First-principles data

W2CrReO12 in I4/mmm | DFT (PBE) | bulk modulus B0: 216 GPa
KRb2Au3Sb2 in R-3m | DFT (LDA) | bulk modulus B0: 33 GPa
NaLiI₆O₁₆ in P-4 | SevenNet-0 (machine-learned potential) | bulk modulus B0: 20 GPa
ScIn₃N₄ in Pm-3m | PET-MAD-S 1.6 (machine-learned potential) | bulk modulus B0: 183 GPa
Zr6CoInSb in P-62m | MACE-MPA-0 (machine-learned potential) | bulk modulus B0: 107 GPa
L10 PdPt | EAM (force field) | bulk modulus B0: 269 GPa
Nb₃W in Fm-3m | DFT (PBE) | bulk modulus B0: 201 GPa
PdNi₄ in C2/m | EAM (force field) | bulk modulus B0: 160 GPa
ScInN2 in P3m1 | PET-OMAD-S (machine-learned potential) | bulk modulus B0: 139 GPa
NaLi3Cl4 in Pm-3m | DFT (LDA) | bulk modulus B0: 40 GPa
In₂ScGaAl₄N₈ in Cm | PET-OMAD-S+D3(BJ) (machine-learned potential) | bulk modulus B0: 175 GPa
Ga₂Al₂Sb₃P in P3m1 | PET-OMAD-S (machine-learned potential) | bulk modulus B0: 55 GPa
Bi₂Sb₂SSe₅ in Pm | PET-OMAD-S+D3(BJ) (machine-learned potential) | bulk modulus B0: 45 GPa
InGaAl2O6 in R3 | SevenNet-0 (machine-learned potential) | bulk modulus B0: 189 GPa
NbMo₂ in P-3m1 | DFT (PBEsol) | bulk modulus B0: 249 GPa
Pd2SiGe in Pmc21 | PET-OMAD-S (machine-learned potential) | bulk modulus B0: 147 GPa
ScSbSe₂Te in R3m | PBE+D3(BJ) | bulk modulus B0: 41 GPa
NbVN2 in P-6 | PET-MAD-S 1.6 (machine-learned potential) | bulk modulus B0: 293 GPa
ferroelectric LiNbO3 in R3c | AM05 | bulk modulus B0: 105 GPa; vs experiment: bulk modulus = 117.38 GPa (trigonal, single crystal, 298 K, Hill average of single-crystal constants, adiabatic, ultrasonic pulse)
CuPt in P4/mmm | MACE-MPA-0 (machine-learned potential) | bulk modulus B0: 171 GPa
rock salt ZnO | rigid-ion Morse (force field) | bulk modulus B0: 191 GPa; vs experiment: bulk modulus = 202.5 GPa (powder, 300 K, high-pressure X-ray diffraction)
Na₈Se₃S in Pm-3m | DFT (PBEsol) | bulk modulus B0: 27 GPa
In₄Al₄AsN₇ in P3m1 | PET-OMat-S (machine-learned potential) | bulk modulus B0: 125 GPa
Zn₅SeTe₄ in Imm2 | Stillinger-Weber (force field) | bulk modulus B0: 61 GPa
TiTaNbC₃ in P3m1 | DFT (PBEsol) | bulk modulus B0: 309 GPa
SnGe2Si5 in Pm | DFT (PBE) | bulk modulus B0: 72 GPa
Al₄As₃P in P-43m | GFN1-xTB (tight binding) | bulk modulus B0: 68 GPa
In3AlS6 in R3 | PET-OMat-S+D3(BJ) (machine-learned potential) | bulk modulus B0: 82 GPa
In₈SeS₇ in Cm | PET-MAD-S 1.6 (machine-learned potential) | bulk modulus B0: 31 GPa
CdZnAsI in R3m | PET-MAD-S 1.6 (machine-learned potential) | bulk modulus B0: 29 GPa
CdHg₅S₅Se in P3m1 | MACE-MPA-0 (machine-learned potential) | bulk modulus B0: 46 GPa
AlB3Sb2As2 in Cmm2 | PET-OMAD-S+D3(BJ) (machine-learned potential) | bulk modulus B0: 96 GPa